First-principles data

In2SeS in P3m1 by PET-OMat-S+D3(BJ) (machine-learned potential) → volume per atom 27.7 Å³ per atom
2H-PbI2 in P-3m1 by PBE+D3(BJ) → volume per atom 41.8 Å³ per atom [expt.: volume 41.79 Å³/atom (diffraction)]
Ta5NbC2N4 in Imm2 by PBE → volume per atom 11.8 Å³ per atom
orthorhombic chromium monoboride by PBEsol → volume per atom 8.1 Å³ per atom [expt.: volume 8.50 Å³/atom (diffraction)]
Sb3Se8 in R-3 by PBEsol → volume per atom 25.9 Å³ per atom
cubic barium chloride by PBEsol → volume per atom 31.7 Å³ per atom [expt.: volume 32.95 Å³/atom (diffraction)]
Y3InN4 in Pm-3m by r²SCAN+rVV10 → volume per atom 14.2 Å³ per atom
CdHg2Zn3Se6 in Cm by MACE-MPA-0 (machine-learned potential) → volume per atom 27.1 Å³ per atom
SrTiO3 (strontium titanium oxide) in P4mm by PBE → volume per atom 12.3 Å³ per atom [expt.: SrTiO3 (Pm-3m): volume 11.91 Å³/atom (diffraction)]
In2TeSe in R3m by MACE-MPA-0+D3(BJ) (machine-learned potential) → volume per atom 32.6 Å³ per atom
SnGe in Pmma by MACE-MPA-0 (machine-learned potential) → volume per atom 29.3 Å³ per atom
chalcopyrite lithium selenogallate by r2SCAN → volume per atom 23.3 Å³ per atom [expt.: LiGaSe2 (Pna21): volume 22.98 Å³/atom (diffraction)]
GeSiO4 in Pmn2_1 by PBEsol → volume per atom 8.6 Å³ per atom
MgGeO3 in C2/m by PBEsol → volume per atom 11.0 Å³ per atom [expt.: MgGeO3 (C2/c): volume 10.88 Å³/atom (293 K, diffraction)]
Ta2VNb3C6 in C2/m by PBE → volume per atom 11.0 Å³ per atom
γ-TiCu by vdW-DF-cx → volume per atom 13.9 Å³ per atom [expt.: volume 14.22 Å³/atom (diffraction)]